## hexagonal ordered W0.5Mo0.5Te2 (P-6m2, No. 187), -0.8% biaxial strain in the (0001) plane
GLLB-SC results
theoretical band gap: 1.04 eV

## Pb2ZrTiO6 (P4/mmm)
PBE results
volume: 13.8 Å³/atom

## L12 MnNi3 (Pm-3m, No. 221), +1% uniaxial strain along [111]
PBE results
density of states within about 0.2 eV of the Fermi level: 1.003 states/eV per atom
spin polarisation near the Fermi level: -0.48 %
largest spin moment on one atom: 3.257 μB
energy relative to the unstrained cell: 1.102 meV/atom
uniaxial stress, positive in tension: 3.047 GPa
experiment: unstrained MnNi3 (Pm-3m): ordered moment 3.18 μB (powder, for Mn, ordered, W = 0.905, neutron diffraction)

## rhombohedral ordered Mg0.5Zn0.5O (R3m, No. 160), +0.8% biaxial strain in the (0001) plane
rigid-ion Morse (force field) results
volume: 12.0 Å³/atom

## monoclinic ordered HfSnS3.5Se0.5 (Cm, No. 8), +2% uniaxial strain along [001]
SevenNet-l3i5 (machine-learned potential) results
volume: 24.7 Å³/atom

## orthorhombic Mo3 P4 V1 (Pmm2, No. 25), +3% uniaxial strain along [001]
PBEsol results
theoretical band gap: 0.00 eV

## cubic Ru2 Ta1 Ti1 (Fm-3m, No. 225)
PET-MAD-S 1.6 (machine-learned potential) results
remark: without LO-TO splitting
highest zone-center phonon frequency: 242 cm-1

## rhombohedral ordered Mg0.2Zn0.8S (R3m, No. 160), -1.5% biaxial strain in the (0001) plane
PBE results
volume: 20.3 Å³/atom

## NaMg2Ta3O10 (P4/mmm)
SevenNet-l3i5+D3(BJ) (machine-learned potential) results
remark: without LO-TO splitting
highest zone-center phonon frequency: 907 cm-1

## rhombohedral Cd1 Ga1 Os2 Zn4 (R-3m, No. 166), at 16 GPa
PBE results
lattice constant a: 4.262 Å
lattice constant c: 20.95 Å
density: 12.46 g/cm³
mean distance to the nearest neighbour: 2.576 Å
shortest distance from Os to its first shell of neighbours: 2.551 Å
longest distance from Os to its first shell of neighbours: 3.049 Å

## orthorhombic Cr1 O3 (Ama2, No. 40), -2.4% biaxial strain in the (001) plane
PBE results
remark: doubtful: the k-points may have missed a band edge, or a crossing of bands
mean electron effective mass: 6.01 m_e

## hexagonal BN, +1.6% uniaxial strain along [1-100]
GW (G0W0 from PBEsol) results
theoretical band gap: 5.02 eV
experiment: unstrained BN (hexagonal, P63/mmc): band gap 5.96 eV (indirect)

## monoclinic Ga1 N6 Sc4 Y1 (Cm, No. 8), on the lattice of YSc4InN6
r2SCAN results
theoretical band gap: 0.79 eV

## Hg4SeTe3 (P-43m), -2.4% uniaxial strain along [111]
PBE results
volume: 35.0 Å³/atom

## rhombohedral K4 P2 Zn1 (R-3m, No. 166)
PBEsol results
remark: doubtful
static dielectric constant: 8.5

## rhombohedral ordered Sn0.5Ge0.5N (R-3m, No. 166)
PBE results
volume: 12.7 Å³/atom

## hexagonal Al1 Ti1 (P-6m2, No. 187), +2% biaxial strain in the (0001) plane
PBEsol results
density of states within about 0.2 eV of the Fermi level: 1.339 states/eV per atom
mean Fermi velocity: 2.880 10⁵ m/s
mean in-plane stress, positive in tension: 3.641 GPa

## trigonal As2 C2 Hf1 Ta3 (P3m1, No. 156)
MACE-MPA-0 (machine-learned potential) results
volume: 14.6 Å³/atom

## tetragonal Br10 K3 O1 Re2 (I4/mmm, No. 139), -1% uniaxial strain along [001]
MACE-MPA-0 (machine-learned potential) results
volume: 33.3 Å³/atom

## cubic Te (Pm-3m, No. 221), -3% uniaxial strain along [110], other dimensions held
r2SCAN results
remark: doubtful
energy relative to the unstrained cell: 7.630 meV/atom

## 2H-CuGaO2 (P63/mmc)
PET-OMAD-S+D3(BJ) (machine-learned potential) results
remark: without LO-TO splitting
highest zone-center phonon frequency: 764 cm-1
experiment: CuGaO2 (rhombohedral delafossite, R-3m): highest zone-centre phonon 729 cm⁻¹ (Raman spectroscopy)

## trigonal Bi6 Co2 Ni1 O18 (P321, No. 150)
PBE+U results
lattice constant a: 9.032 Å
lattice constant c: 5.016 Å

## tetragonal Fe1 Mn3 Ni3 Pt1 (P-4m2, No. 115)
PBEsol results
volume: 11.9 Å³/atom

## monoclinic ordered Na0.5Li0.5AsSe2 (Cm, No. 8), +2% uniaxial strain along [010], other dimensions held
PBEsol results
theoretical smallest direct gap: 0.559 eV

## Cd1 Se2 Sn1, atomically thin sheet, +1.5% uniaxial strain along a shortest lattice vector
r²SCAN+D3(BJ) results
remark: doubtful
ionization energy: 5.67 eV

## double perovskite Ba2CaOsO6, +1% biaxial strain in the (111) plane
revTPSS results
remark: not the ground state
density of states within about 0.2 eV of the Fermi level: 0.457 states/eV per atom
spin polarisation near the Fermi level: 85.67 %
largest spin moment on one atom: 1.289 μB

## hexagonal N2 Nb1 Zr1 (P-6m2, No. 187)
PBE results
density of states within about 0.2 eV of the Fermi level: 0.488 states/eV per atom
mean Fermi velocity: 5.289 10⁵ m/s

## tetragonal C2 Hf1 Ta1 (P4/mmm, No. 123)
PBE results
lattice constant a: 3.225 Å
lattice constant c: 4.539 Å
density: 13.48 g/cm³
mean distance to the nearest neighbour: 2.270 Å
experiment: Ta0.5Hf0.5C (alloy, rock salt, Fm-3m): density 13.6 g/cm³ (X-ray diffraction)

## rhombohedral ordered In0.5Al0.5GaO3 (R3, No. 146), +3% uniaxial strain along [1-100], other dimensions held
PBE results
mean electron effective mass: 0.21 m_e

## 2H-Au, +1.8% shear strain between [1-100] and [0001]
EAM (force field) results
energy relative to the unstrained cell: 0.388 meV/atom
shear stress: 0.349 GPa

## orthorhombic Li1 Na5 S6 (Amm2, No. 38)
AM05 results
volume: 22.0 Å³/atom

## ScNbO4 (P-4m2), at 12 GPa
GW (G0W0 from PBE) results
theoretical band gap: 2.93 eV
experiment: ScNbO4 (monoclinic wolframite-type, P2/c) at ambient pressure: band gap 4.8 eV (powder, UV-vis diffuse reflectance)